First-principles data

Task: estimate the DFT (LDA) result for Ge₃Si₅ (space group P4̄m2).
Answer: mean atomic volume 20.6 Å³ per atom

Task: estimate the DFT-PBE result for Cu3Au-type PdCu₃.
Answer: formation energy -0.10 eV per atom

Task: estimate the DFT-PBE result for hexagonal tantalum diboride.
Answer: density of states N(E) averaged over approximately EF ± 0.2 eV 0.342 states/eV per atom, average vF 8.579 10⁵ m/s, Drude plasma energy ħω_p averaged over directions 9.031 eV, ωp (basal plane) 8.923 eV, unscreened plasma frequency along c 9.245 eV and ⟨ρλ⟩ (orientational average) 5.805 10⁻¹⁶ Ω m²

Q: What does DFT-PBEsol give for BaPb₂As₂ (space group P3̄m1)?
A: The Voigt–Reuss–Hill shear modulus is 7.35 GPa, the isotropic Young's modulus in the Voigt–Reuss–Hill (VRH) scheme is 20.68 GPa, the elastic stiffness constant C11 is 56.37 GPa, the elastic stiffness constant C12 is 51.72 GPa, the elastic stiffness constant C13 is 25.75 GPa and the elastic stiffness constant C33 is 37.54 GPa.

Q: What does DFT-r2SCAN give for ZrSiC₂ (space group P3m1) (+2.4% strain along the [112̄0] axis, no transverse cell relaxation) (remark: doubtful)?
A: The hole effective mass (harmonic mean over directions) is 0.356 mₑ.

Q: What does PBEsol+SOC give for antifluorite Na2Se (space group Fm-3m)?
A: The computed lowest direct band-gap energy E_dir is 1.904 eV.

Task: estimate the DFT-PBEsol result for Hf₂TiN₃ (space group P3̄m1).
Answer: D_calc 11.51 g/cm^3, ⟨dNN⟩ 2.194 Å, unit-cell edge length a 3.130 Å, cell length c 7.597 Å and average distance from the N site to its 6 nearest neighbors 2.207 Å

Task: estimate the DFT-PBE result for HfP₂ (hafnium diphosphide) (space group P6/mmm).
Answer: formation energy -0.22 eV per atom

Task: estimate the DFT-PBEsol result for rock-salt yttrium monoselenide (space group Fm3̄m) (+1% biaxial strain parallel to (001)).
Answer: basal-plane ρλ 10.68 10⁻¹⁶ Ω m², ρ × λ parallel to the c axis 10.37 10⁻¹⁶ Ω m², strain energy 3.408 meV/atom and mean in-plane normal stress in the tension-positive convention 2.253 GPa

Task: estimate the AM05 result for hexagonal molybdenum monophosphide (pressurized to 6 GPa).
Answer: density of states N(E) averaged over approximately EF ± 0.2 eV 0.360 states/eV per atom, average vF 6.633 10⁵ m/s, Drude plasma energy ħω_p averaged over directions 5.749 eV, ωp (basal plane) 5.434 eV, unscreened plasma frequency along c 6.333 eV and ⟨ρλ⟩ (orientational average) 10.81 10⁻¹⁶ Ω m²

Task: estimate the PET-MAD-S 1.6 (machine-learned potential) result for WTiC₂ (space group Pmm2).
Answer: bulk modulus 274 GPa

Task: estimate the PET-MAD-S 1.6 (machine-learned potential) result for rutile stannic oxide (space group P4₂/mnm) (-0.75% biaxial strain parallel to (001)).
Answer: strain energy 1.360 meV/atom and mean in-plane normal stress in the tension-positive convention -2.441 GPa

Q: What does vdW-DF-cx give for AlRu (space group P6₃/mmc)?
A: The density of states N(E) averaged over approximately EF ± 0.2 eV is 0.568 states/eV per atom and the average vF is 5.637 10⁵ m/s.

As measured, ScSe (Fm-3m) has a volume of 20.09 Å³/atom (diffraction).
Q: What does DFT-r2SCAN give for NaCl-type scandium monoselenide?
A: The mean atomic volume is 20.4 Å³ per atom.

In the lab, LaAs (Fm-3m) shows a volume of 28.72 Å³/atom (diffraction).
Task: estimate the DFT-PBEsol result for rock-salt lanthanum monoarsenide (space group Fm3̄m).
Answer: mean atomic volume 28.5 Å³ per atom

Task: estimate the rSCAN result for Hg2STe (space group P3m1).
Answer: mean atomic volume 30.8 Å³ per atom

In the lab, Ba (Im-3m) shows a resistivity of 36 μΩ cm (293 K). In the lab, Ba (bcc, Im-3m) shows a resistivity of 34 μΩ cm (300 K).
Q: What does DFT-PBEsol give for hcp barium metal (space group P6₃/mmc) (remark: doubtful)?
A: The ab-plane electron-phonon resistivity at 300 K is 57.46 μΩ·cm and the phonon resistivity ρph parallel to c at T = 300 K is 84.79 μΩ·cm.

Task: estimate the DFT-r2SCAN result for rutile-type ruthenium oxide.
Answer: ρ × λ parallel to the c axis 14.74 10⁻¹⁶ Ω m²

Task: estimate the DFT-r2SCAN result for Li₂SiN₂ (space group I4/mmm) (same cell size and shape as Li₂CN₂).
Answer: hole effective mass (harmonic mean over directions) 1.368 mₑ

Q: What does PW91 give for NaLi₂F₃ (space group Immm) (remark: doubtful: it includes the strain energy of another functional's geometry)?
A: The excess enthalpy over a mechanical mixture of Fm3̄m LiF and Fm3̄m NaF is 44.14 meV/atom.

Task: estimate the PET-MAD-S 1.6 (machine-learned potential) result for TaNbN₂ (space group P3̄m1).
Answer: bulk modulus 261 GPa

Q: What does DFT-PBEsol give for MgHgS₂ (space group P4̄m2) (+2% biaxial strain parallel to (001))?
A: The polycrystalline P-wave velocity is 3.932 km s⁻¹, the polycrystalline shear wave velocity is 1.831 km s⁻¹ and the Debye temperature (elastic) is 212.7 K.

Task: estimate the DFT-PBEsol result for CaGeN2 (space group R-3m).
Answer: hole effective mass (harmonic mean over directions) 0.818 mₑ

In experiments on unstrained SrCl2 (Fm-3m), the volume is 28.30 Å³/atom (diffraction).
Q: What does DFT-PBEsol give for fluorite-type strontium dichloride (+0.5% biaxial strain parallel to (110))?
A: The mean atomic volume is 27.7 Å³ per atom.

As measured, LiCl (Fm-3m) has a band gap of 9.4 eV (rock salt, mostly low-temperature values).
Task: estimate the DFT-r2SCAN result for rock-salt lithium chloride.
Answer: computed energy gap 7.44 eV

Q: What does DFT (LDA) give for nickeline (NiAs) (space group P63/mmc) (+1% biaxial strain in the (0001) plane)?
A: The density of states N(E) averaged over approximately EF ± 0.2 eV is 0.578 states/eV per atom, the strain energy is 2.091 meV/atom and the mean in-plane normal stress in the tension-positive convention is 2.473 GPa.

Experiment gives ZnO (wurtzite, P63mc) at ambient pressure a band gap of 3.44 eV (low temperature).
Task: estimate the DFT-PBEsol result for ZnO (zinc(II) oxide) (pressurized to 12 GPa).
Answer: computed lowest direct band-gap energy E_dir 0.818 eV

Experimentally, MgO (Fm-3m) has a volume of 9.34 Å³/atom (diffraction).
Q: What does rSCAN give for wurtzite magnesia?
A: The mean atomic volume is 11.7 Å³ per atom.

Measurements on unstrained B (R-3m) find a volume of 7.32 Å³/atom (diffraction).
Q: What does DFT-PBEsol give for alpha-B (space group R-3m) (-3% biaxial strain in the (0001) plane)?
A: The mean atomic volume is 6.7 Å³ per atom.

Experimentally, BAs (F-43m) has a volume of 13.63 Å³/atom (diffraction).
Task: estimate the WC result for cubic boron monoarsenide (space group F4̄3m).
Answer: mean atomic volume 13.9 Å³ per atom

Q: What does PET-OMat-S+D3(BJ) (machine-learned potential) give for YScInN₃ (space group P3m1)?
A: The bulk modulus is 176 GPa.

Q: What does DFT-PBEsol give for TaNbMo₂ (space group P2/m)?
A: The bulk modulus is 238 GPa.